Simulation summary

Within GGA-PBE, Hf5CN4 (#166) is found to have a cell length a of 3.225 Å, a c-axis length of 39.47 Å, a ρ_calc of 13.46 g/cc, an average nearest-neighbour interatomic distance of 2.268 Å, a shortest center-to-vertex distance in the Hf coordination polyhedron of 2.261 Å and a longest Hf–neighbour distance in the first coordination sphere of 2.320 Å. When InS (Pnnm) is measured, the volume is 23.29 Å³/atom (diffraction). orthorhombic InS (Pnnm) was studied in LDA, where its volume per atom equals 22 Å³/atom. Within LDA, Si2C3 (#160) (at a pressure of 6 GPa) is found to have a density of states within about 0.2 eV of the Fermi energy of 0.142 states/eV per atom. ordered Cd0.5Hg0.5O (#123) (-1.5% isotropic strain within the (001) plane) was studied in GGA-PBE, where its cell length a equals 3.392 Å, its c-axis length equals 4.963 Å, its ρ_calc equals 10.04 g/cc, its average nearest-neighbour interatomic distance equals 2.398 Å, its shortest center-to-vertex distance in the Cd coordination polyhedron equals 2.398 Å and its longest Cd–neighbour distance in the first coordination sphere equals 2.481 Å. Within MS2, Sr2TiPbO6 (#38) (at a pressure of 12 GPa) is found to have a volume per atom of 13 Å³/atom. Mo6LiS8 (#148) was studied in LDA (VWN) (remark: doubtful), where its density of states within about 0.4 eV of the Fermi energy equals 0.537 states/eV per atom. Ta2WS6 (#8) (+2.25% isotropic strain within the (001) plane) was studied in PBE+D3(BJ), where its volume per atom equals 19 Å³/atom. Within GGA-PBEsol, PbBaZr2O6 (P4/mmm) (-2% uniaxial strain along [100]) is found to have a calculated smallest valence-to-conduction band gap at the same k-point of 3.364 eV. Ta3NiSi4 (Pm) was studied in GGA-PBEsol, where its Ta-site bond distance averaged over the first neighbor shell equals 2.725 Å. lithium hydroxide (#129) ((001) in-plane biaxial strain of +2%, no out-of-plane cell relaxation) was studied in r²SCAN, where its calculated electronic band gap equals 4.8 eV. SnSi2O6 (#21) was studied in GGA-PBEsol, where its ρ_calc equals 3.084 g/cc, its average nearest-neighbour interatomic distance equals 1.652 Å, its cell length a equals 5.213 Å, its b-axis length equals 9.537 Å, its c-axis length equals 5.867 Å and its ⟨d_NN⟩ (Sn site, 4-fold coordination) equals 1.927 Å. AuBiO2 (P4mm) (on the lattice of AgBiO2) was studied in PBE+D3(BJ), where its DOS at the Fermi level equals 0.180 states/eV per atom and its mean Fermi velocity ⟨v_F⟩ equals 1.992 10⁵ m/s. ordered GeZr0.5Ti0.5O3 (#25) was studied in MACE-MPA-0 (machine-learned potential) (remark: doubtful: it relaxed to a cell whose proportions differ from the given one's by over 8%), where its volume per atom equals 14 Å³/atom. Within r²SCAN, InGa3AlP5 (R3m) (+1.5% biaxial strain in the (0001) plane) is found to have a m_h* (harmonic average over directions) of 0.287 m0, an E(ε) − E(0) of 5.423 meV per atom and an average of the two in-plane principal stresses (tension taken as positive) of 2.646 GPa. Co9Zn2In (#107) was studied in GGA-PBE, where its volume per atom equals 12 Å³/atom. Within GGA-PBEsol, Pd6GeSi2 (#174) (at a pressure of 9 GPa) is found to have a volume per atom of 14 Å³/atom.